First-principles data

CaFe2ZrO6 [R3]
functional: CHGNet 0.3.0 (machine-learned potential)
remark: doubtful: it relaxed to a cell whose proportions differ from the given one's by over 8%
K0: 122 GPa

InSc2Al3N6 [Amm2]
functional: PET-OMAD-S+D3(BJ) (machine-learned potential)
volume per atom: 9.9 A^3/atom

PbZrO3 [Amm2], -1.6% (010) biaxial strain
functional: DFT-LDA
electron effective mass m*: 0.32 m_0

Hg4ZnSe5 [R3m]
functional: LAK
volume per atom: 29.9 A^3/atom

GaS [P-6m2], +1.5% (0001) biaxial strain
functional: GW (G0W0@PBE)
theoretical VBM–CBM gap: 2.18 eV
experiment: unstrained GaS (beta polytype, hexagonal, P63/mmc): band gap 2.59 eV (77 K)

zinc-blende SnC
functional: PET-OMAD-S (machine-learned potential)
isotropic shear modulus μ (Hill approximation): 80.37 GPa
Hill-averaged Young's modulus: 199.4 GPa
elastic constant C11: 198.8 GPa
elastic constant C12: 92.61 GPa
elastic constant C44: 106.1 GPa
Poisson's ratio (Voigt–Reuss–Hill average): 0.240

PbCd3Se2Te2 [Pm]
functional: HSE06@PBE
theoretical direct band gap: 1.634 eV

GeSiO4 [P-3m1]
functional: optB88-vdW
theoretical VBM–CBM gap: 3.05 eV

Hf2TeSeS2, sheet, +1.5% biaxial strain in its plane
functional: DFT-LDA
remark: doubtful
ionization potential (IP): 5.86 eV

HfTi3O8 [C222], -3% (001) biaxial strain
functional: GFN1-xTB (tight binding)
volume per atom: 10.4 A^3/atom

SiGe [Cm]
functional: r2SCAN meta-GGA
volume per atom: 21.3 A^3/atom

TiNbRh4Al2 [Pmm2]
functional: GGA-PBEsol
theoretical VBM–CBM gap: 0.00 eV

cubic BaTiO3 [Pm-3m]
functional: GGA-PBEsol
remark: without LO-TO splitting
highest optical phonon frequency at Γ: 464 cm⁻¹
experiment: BaTiO3 (P4mm): highest zone-centre phonon 519 cm⁻¹ (polycrystal, Raman)

Pd2AgCu [Fm-3m]
functional: GGA-PBEsol
volume per atom: 14.4 A^3/atom

WTeO6 [P4/mmm]
functional: MACE-MPA-0 (machine-learned potential)
K0: 167 GPa

Hf3TiN4 [R-3m]
functional: GGA-PBE
unit cell dimension a: 3.169 Å
c: 30.88 Å
calculated density: 11.86 g/cc
average distance from each atom to its closest neighbor: 2.229 Å
d_min(Hf–first shell): 2.228 Å
distance from hafnium to the furthest atom in its first coordination sphere: 2.262 Å